DFT results

Crystal & Symmetry & System & measured & Theory & Remark & Result \\
\hline
ZnGeN2 & R3m & O substituting for N (next to 3 Ge and 1 Zn), 1 in 14 & undoped ZnGeN2 (Pna21): band gap = 3.2 eV (powder, diffuse reflectance at room temperature) & LDA & - & computed widest gap near the Fermi level 0.222 eV; computed gap between filled and empty levels 0.000 eV \\
ZnHg3Cd2Te6 & P3m1 & neutral Cd-on-Hg antisite defect (site 2 of 3), supercell of 36 atoms & - & HSEsol & doubtful & computed widest gap near the Fermi level 0.455 eV \\
Ta8Ag2O21 & C2/m & neutral vacant O site (site 6 of 8), supercell of 31 atoms & - & r2SCAN & - & computed widest gap near the Fermi level 1.776 eV; computed gap between filled and empty levels 0.086 eV \\
TiSiC2 & P63mc & - & - & HSE03 & - & computed widest gap near the Fermi level 1.805 eV; computed gap between filled and empty levels 1.805 eV \\